L12 Ni$_{3}$Pt by DFT (LDA) => electronic DOS in a window of about ±0.2 eV centered on the Fermi energy 1.748 states/eV per atom, average band velocity magnitude at E$_{F}$ 2.438 10⁵ m/s, near-E$_{F}$ spin polarization -46.83 %, maximum spin magnetic moment on a single atom 0.535 Bohr magnetons
NaLiAs2Se4 in Cm, +2% uniaxial strain along [010] by DFT (PBEsol) => hole effective mass (harmonic mean over directions) 0.640 m₀, strain energy 2.365 meV per atom, σ (uniaxial, tension positive) 1.736 GPa
trigonal Ni$_{5}$Te$_{8}$ in P$\bar{3}$m1, No. 164 by PET-OMat-S (machine-learned potential) => lowest optical-branch frequency at the BZ center (negative for an imaginary mode) 61.98 cm⁻¹
trigonal SSn$_{3}$Te$_{2}$ in P$\bar{3}$m1, No. 164, at the lattice parameters of Pb$_{3}$STe$_{2}$ by SevenNet-l3i5 (machine-learned potential) => G$_{Hill}$ 15.60 GPa, VRH-averaged elastic modulus E 39.48 GPa, elastic constant C$_{11}$ 45.30 GPa, elastic constant C$_{12}$ 21.01 GPa, elastic constant C$_{13}$ 18.51 GPa, elastic constant C$_{33}$ 45.78 GPa
tetragonal CoCuNi in I4mm, No. 107 by DFT (PBE) => magnetic moment per atom 0.74 μ_B/atom
Cd3HgZn2S6 in Cm, +2.4% uniaxial strain along [100], other dimensions held by DFT (r2SCAN) => mean nearest-neighbour (NN) spacing 2.443 Å, d$_{min}$(S–first shell) 2.365 Å, longest S bond length in the first coordination shell 2.613 Å
Na2MnZnBi2 in P-4m2 by DFT (PBE) (remark: doubtful) => electronic DOS in a window of about ±0.4 eV centered on the Fermi energy 0.095 states/eV per atom
hexagonal AlInN$_{2}$ in P$\bar{6}$m2, No. 187 by DFT (PBE) => hole effective mass (harmonic mean over directions) 0.606 m₀
tetragonal Al$_{3}$As$_{2}$Sb in I$\bar{4}$m2, No. 119 by MACE-MPA-0 (machine-learned potential) => bulk modulus K 67 GPa
trigonal AgPd$_{2}$Sb$_{2}$ in P$\bar{3}$m1, No. 164, 2 GPa by PET-OMAD-S (machine-learned potential) => volume 19.2 Å3/atom
hexagonal C$_{2}$Hf$_{3}$ in P6$_{3}$/mmc, No. 194 by rSCAN => electronic DOS in a window of about ±0.2 eV centered on the Fermi energy 0.247 states/eV per atom
tetragonal HgMgS$_{2}$ in P$\bar{4}$m2, No. 115 by WC => calculated minimum direct band gap 1.050 eV
hexagonal Bi$_{2}$GaInO$_{6}$ in P$\bar{6}$m2, No. 187, 4.5 GPa by PBE0@PBE => calculated minimum direct band gap 3.861 eV
hexagonal LaLiNi in P$\bar{6}$2m, No. 189 by DFT (r2SCAN) => electronic DOS in a window of about ±0.2 eV centered on the Fermi energy 0.584 states/eV per atom
CoAgIn5Sn in P4mm, at 1.5 GPa by DFT (r2SCAN) => electronic DOS in a window of about ±0.2 eV centered on the Fermi energy 0.417 states/eV per atom, near-E$_{F}$ spin polarization -14.57 %, maximum spin magnetic moment on a single atom 0.957 Bohr magnetons
rhombohedral CoLiOSe in R3m, No. 160 by PBE+U => volume 12.9 Å3/atom
Pb4SnSe5 in I4/mmm, +1% biaxial strain in the (001) plane by PET-OMAD-S (machine-learned potential) => volume 28.6 Å3/atom
cubic perovskite NbO$_{3}$Sr, +2.4% [111] uniaxial strain by DFT (PBEsol) => strain energy 3.426 meV per atom, σ (uniaxial, tension positive) 3.728 GPa
rutile-type F$_{2}$Mn, +1.2% equibiaxial strain in (001) by PW91 (remark: not the ground state) => maximum spin magnetic moment on a single atom 4.691 Bohr magnetons, strain energy 1.441 meV per atom, average in-plane normal stress (+ tensile, − compressive) 1.389 GPa; vs experiment: unstrained F2Mn (rutile, P42/mnm): ordered moment = 5 μB (for Mn)
trigonal As$_{3}$Ga$_{5}$InP$_{3}$ in P3m1, No. 156, 4.5 GPa by DFT (PBEsol) => hole effective mass (harmonic mean over directions) 0.145 m₀
tetragonal Ga$_{2}$Zn in P4/mmm, No. 123, at the lattice parameters of CuGa$_{2}$ by DFT (PBE) => mean nearest-neighbour (NN) spacing 2.503 Å, mean bond length between the Zn site and its 12 nearest neighbours 2.722 Å
cubic Ge$_{4}$SiSn$_{3}$ in P$\bar{4}$3m, No. 215 by DFT (PBE) => electronic DOS in a window of about ±0.2 eV centered on the Fermi energy 0.025 states/eV per atom
Chevrel-phase Mo$_{6}$PbS$_{8}$, +3% equibiaxial strain in (0001) by DFT (PBEsol) => out-of-plane strain normal to (0001) -1.269 %
r-BN in R3m, No. 160 by rev-vdW-DF2 => cell parameter a 2.511 Å, c lattice constant 9.713 Å, mass per unit volume 2.332 g/cm^3, mean nearest-neighbour (NN) spacing 1.450 Å; vs experiment: a = 2.504, c = 10 Å (r-BN, 298 K, X-ray structural analysis), density = 2.25 g/cm³ (rhombohedral)
orthorhombic AsPTa$_{2}$ in Imm2, No. 44, -2% equibiaxial strain in (001) by MACE-MPA-0 (machine-learned potential) => strain energy 16.52 meV per atom, average in-plane normal stress (+ tensile, − compressive) -8.120 GPa
tetragonal BaHfZn$_{2}$ in P4/mmm, No. 123 by SevenNet-l3i5 (machine-learned potential) (remark: doubtful: it relaxed to a cell whose proportions differ from the given one's by over 8%) => heat of formation -0.02 eV atom⁻¹
MgHgSe2 in P3m1, -2.25% uniaxial strain along [1-100] by vdW-DF-cx => strain energy 1.489 meV per atom, σ (uniaxial, tension positive) -0.692 GPa
zinc blende CdS, 8 GPa by DFT (PBE) => volume 23.6 Å3/atom; vs experiment: CdS (F-43m) at ambient pressure: volume = 24.81 Å³/atom (diffraction)
AlGa7PAs7 in Cm by HSE06@PBE => calculated energy gap 1.13 eV
ReMo$_2$TaS$_8$ in Pmm2, no. 25, -1% biaxial strain in the (010) plane by PBE+D3(BJ) => longest S bond length in the first coordination shell 2.440 Å, out-of-plane strain normal to (010) 0.352 %
trigonal MoSSe$_{3}$Ti in P3m1, No. 156, 3 GPa by rev-vdW-DF2 => cell parameter a 3.345 Å, c lattice constant 11.70 Å, mass per unit volume 6.048 g/cm^3, mean nearest-neighbour (NN) spacing 2.494 Å, mean bond length between the Mo site and its 6 nearest neighbours 2.551 Å
KLaTi2O6 in I-42m by DFT (LDA) => calculated energy gap 1.76 eV